{"compound": "AgZnSbO4", "space_group": "I-4", "method": "r²SCANh+SOC", "calculated minimum vertical band gap [eV]": 1.859}
{"compound": "Sc2YAl2N5", "space_group": "R3m", "system": "ε_biax = -1.5% in the (0001) plane", "method": "HSE06", "calculated minimum vertical band gap [eV]": 2.026, "E_strain [meV atom⁻¹]": 8.104, "average in-plane normal stress (+ tensile, − compressive) [GPa]": -8.305}
{"compound": "chalcopyrite silver gallium diselenide", "space_group": "I-42d", "lab value": "band gap = 1.83 eV", "method": "HSE06", "calculated minimum vertical band gap [eV]": 1.420}
{"compound": "Li2MgCdN2", "space_group": "R3m", "system": "lattice fixed to that of Li2MgZnN2", "method": "LDA", "calculated minimum vertical band gap [eV]": 1.117}
{"compound": "CsRb3H4Se4", "space_group": "P1", "method": "HSE06", "calculated minimum vertical band gap [eV]": 3.624}
{"compound": "Mg3BN3 (magnesium boronitride)", "space_group": "P4/mmm", "method": "HSE06", "calculated minimum vertical band gap [eV]": 1.519}
{"compound": "CuAlS2", "space_group": "P63/mmc", "system": "-1.2% uniaxial strain along [11-20]", "lab value": "unstrained CuAlS2 (chalcopyrite, I-42d): band gap = 3.5 eV (direct)", "method": "HSE06", "calculated minimum vertical band gap [eV]": 2.694}
{"compound": "rhombohedral Ba2BiTaO6", "lab value": "Ba2BiTaO6 (R-3): band gap = 3.2 eV (film, 40 nm, optical absorption)", "method": "HSE06", "calculated minimum vertical band gap [eV]": 3.646}
{"compound": "Sr2TeCl2", "space_group": "P-3m1", "method": "HSE06", "calculated minimum vertical band gap [eV]": 4.119}
{"compound": "BeAg2TiS4", "space_group": "I-42m", "system": "uniaxial strain ε = -2% along [100]", "method": "HSE06", "calculated minimum vertical band gap [eV]": 2.261, "E_strain [meV atom⁻¹]": 1.006, "uniaxial stress (tension positive) [GPa]": -0.776}
{"compound": "RbAsCl3F", "space_group": "P1", "system": "-4.5% biaxial (001) strain at constant perpendicular cell length", "method": "r²SCAN0", "calculated minimum vertical band gap [eV]": 5.671}
{"compound": "ScGaO3", "space_group": "Pcca", "method": "mTASK", "calculated minimum vertical band gap [eV]": 5.743}
{"compound": "Sn2Ge3SeTe4", "space_group": "Imm2", "method": "GW (G0W0 from r²SCAN)", "remark": "doubtful: the gap is so narrow that the bands may be crossed or inverted", "calculated minimum vertical band gap [eV]": 0.355}
{"compound": "LaFBr2", "space_group": "P63/mmc", "system": "lattice fixed to that of LaFI2", "method": "HSE06+D3", "calculated minimum vertical band gap [eV]": 5.433}
{"compound": "PdP2 (palladium diphosphide)", "space_group": "C2/c", "system": "-2.4% [001] uniaxial strain, lateral dimensions fixed", "method": "GW (G0W0 from r²SCAN)", "calculated minimum vertical band gap [eV]": 1.036}
{"compound": "K2ZnGeCl6", "space_group": "R3", "method": "LDA", "calculated minimum vertical band gap [eV]": 3.563}
{"compound": "LiKMoSe4", "space_group": "I-4", "method": "HSE06", "calculated minimum vertical band gap [eV]": 2.103}
{"compound": "BeZnSe2", "space_group": "Pna21", "method": "r2SCAN", "calculated minimum vertical band gap [eV]": 3.169}
{"compound": "Pb2O3 (dilead trioxide)", "space_group": "P21/c", "system": "uniaxial strain ε = +2% along [100]", "method": "HSE06", "calculated minimum vertical band gap [eV]": 2.168}
{"compound": "Sc2InGaN4", "space_group": "Cmmm", "method": "PBEsol", "calculated minimum vertical band gap [eV]": 0.718}
{"compound": "Sc5GaN6", "space_group": "Pmmm", "method": "TPSSh", "calculated minimum vertical band gap [eV]": 0.977}
{"compound": "half-Heusler TiIrSb", "system": "uniaxial strain ε = -2.4% along [110]", "lab value": "unstrained TiIrSb (F-43m): smallest direct gap = 2.4 eV (powder, diffuse reflectance)", "method": "HSE06", "calculated minimum vertical band gap [eV]": 2.430}
{"compound": "ZnIn2SnN4", "space_group": "I-4", "method": "revPBE0", "calculated minimum vertical band gap [eV]": 1.409}
{"compound": "H2InI5", "space_group": "P1", "method": "HSE06+D3(BJ)", "calculated minimum vertical band gap [eV]": 3.288}
{"compound": "CaBi2ZrO6", "space_group": "R-3", "method": "vdW-DF-cx+U+SOC", "calculated minimum vertical band gap [eV]": 2.404}
{"compound": "Li2SnI6", "space_group": "R-3", "method": "vdW-DF3-opt2", "calculated minimum vertical band gap [eV]": 0.822}
{"compound": "Rb2PbCd2Se4", "space_group": "C2/m", "system": "+3% [010] uniaxial strain, lateral dimensions fixed", "method": "HSE06", "calculated minimum vertical band gap [eV]": 2.689}
{"compound": "Pb6SSe5", "space_group": "C2/m", "system": "ε_biax = -1% in the (100) plane", "method": "HSE06", "calculated minimum vertical band gap [eV]": 0.760, "E_strain [meV atom⁻¹]": 1.425, "average in-plane normal stress (+ tensile, − compressive) [GPa]": -0.794}
{"compound": "ZnHgS2", "space_group": "Pmn21", "system": "ε_biax = +0.75% in the (001) plane", "method": "M06-2X", "calculated minimum vertical band gap [eV]": 3.926}
{"compound": "RbBeSb", "space_group": "P-6m2", "method": "MN12-L", "calculated minimum vertical band gap [eV]": 0.517}
{"compound": "YIn3GaN5", "space_group": "R3m", "system": "lattice fixed to that of ScIn3GaN5", "method": "DD-r²SCANH", "calculated minimum vertical band gap [eV]": 1.613}
{"compound": "Si6CSn2Ge3", "space_group": "C2", "system": "+1.6% biaxial (001) strain at constant perpendicular cell length", "method": "HISS", "calculated minimum vertical band gap [eV]": 0.735, "E_strain [meV atom⁻¹]": 7.371, "average in-plane normal stress (+ tensile, − compressive) [GPa]": 3.516}